{"formula": "CoSbF₆", "sg": "P1̄", "xc": "r2SCAN+U+rVV10", "formation energy per atom [eV atom⁻¹]": -2.40}
{"formula": "BaFe4As4", "sg": "Pmm2", "xc": "r2SCAN meta-GGA", "K0 [GPa]": 60}
{"formula": "ScTi₃Mn₈", "sg": "Cm", "xc": "r2SCAN meta-GGA", "formation energy per atom [eV atom⁻¹]": -0.12}
{"formula": "Mg₄SnO₅", "sg": "P4mm", "xc": "r2SCAN+rVV10", "density [g cm⁻³]": 4.53, "formation energy ΔEcp relative to the most competing phases [meV atom⁻¹]": 99, "cohesive energy Ec [eV atom⁻¹]": 5.11, "electronic density of states at the Fermi level N(EF) [per eV per atom]": 0.03}
{"formula": "PtSnS₂", "sg": "I4/mmm", "xc": "r2SCAN+rVV10", "volume per atom [Å3/atom]": 20.3}
{"formula": "Ca₂SnS₄(001)", "sg": "Cmcm", "xc": "r2SCAN+rVV10", "remark": "perhaps lowered by a distortion", "surface energy σ [J/m²]": 0.45}
{"formula": "Y₄MnN₅", "sg": "C2/m", "xc": "r2SCAN meta-GGA", "density [g cm⁻³]": 5.92, "formation energy ΔEcp relative to the most competing phases [meV atom⁻¹]": 5, "cohesive energy Ec [eV atom⁻¹]": 6.05}
{"formula": "MnNi₂Bi", "sg": "Pmmn", "xc": "r2SCAN+rVV10", "maximum atomic magnetic moment μ_max [μ_B]": 3.52, "saturation magnetization [T]": 0.00, "magnitude of the spin polarization at the Fermi level [%]": 0.00, "FM stabilisation energy against the most favourable competing order [meV per magnetic atom]": -96}
{"formula": "LuMnCoSi₂", "sg": "P4/nmm", "xc": "DFT (PBEsol)", "volume per atom [Å3/atom]": 14.2}
{"formula": "Nb₃MoN₄", "sg": "P6̄m2", "xc": "r2SCAN meta-GGA", "formation energy per atom [eV atom⁻¹]": -1.11}
{"formula": "Ge₂ON₂", "sg": "Pnnm", "xc": "HSE06 hybrid DFT", "computed E_gap [eV]": 4.04}
{"formula": "Ni₃Fe₂TiO₈", "sg": "P2", "xc": "r2SCAN+U", "computed E_gap [eV]": 1.88}
{"formula": "SrHfPtAu₂", "sg": "P3m1", "xc": "r2SCAN meta-GGA", "magnetization M [μ_B/atom]": 0.00}
{"formula": "W₅O₁₂", "sg": "P2₁3", "xc": "HSE06 hybrid DFT", "formation energy per atom [eV atom⁻¹]": -1.89}
{"formula": "YRuVO₆", "sg": "C2", "xc": "r2SCAN meta-GGA", "maximum atomic magnetic moment μ_max [μ_B]": 1.14, "saturation magnetization [T]": 0.00, "FM stabilisation energy against the most favourable competing order [meV per magnetic atom]": -3}
{"formula": "Yb₂MoN₄", "sg": "I4/mmm", "xc": "r2SCAN meta-GGA", "maximum atomic magnetic moment μ_max [μ_B]": 0.67, "saturation magnetization [T]": 0.00, "magnitude of the spin polarization at the Fermi level [%]": 0.00, "FM stabilisation energy against the most favourable competing order [meV per magnetic atom]": -22}
{"formula": "FeAs (iron monoarsenide)", "sg": "I4/mmm", "xc": "r2SCAN+rVV10", "volume per atom [Å3/atom]": 18.8, "measured": "FeAs (Pnma): volume = 13.81 Å³/atom (diffraction)"}
{"formula": "TiP-type HfAs", "xc": "the RPA on formation and cohesion (on r2SCAN's orbitals)", "E_coh (RPA) [eV atom⁻¹]": 5.63}
{"formula": "Ta₂N₃", "sg": "Immm", "xc": "r2SCAN meta-GGA", "formation energy per atom [eV atom⁻¹]": -1.25}
{"formula": "Na₈CdIn₆TiS₁₆", "sg": "P2/m", "case": "start: r²SCAN", "xc": "GW (G0W0 from r2SCAN)", "computed E_gap [eV]": 1.88}
{"formula": "pseudobrookite Ga₂TiO₅(011)", "xc": "r2SCAN meta-GGA", "surface energy σ [J/m²]": 0.85}
{"formula": "Th₂W₂O₇", "sg": "Fd3̄m", "xc": "r2SCAN meta-GGA", "magnetization M [μ_B/atom]": 0.00}
{"formula": "HfIr₃B₂", "sg": "P6/mmm", "xc": "r2SCAN meta-GGA", "magnetization M [μ_B/atom]": 0.00}
{"formula": "CuCoIn₂Se₅", "sg": "P2₁/c", "xc": "r2SCAN+rVV10", "remark": "the magnetic order is undecided", "maximum atomic magnetic moment μ_max [μ_B]": 1.00, "saturation magnetization [T]": 0.00, "magnitude of the spin polarization at the Fermi level [%]": 0.00, "FM stabilisation energy against the most favourable competing order [meV per magnetic atom]": -3}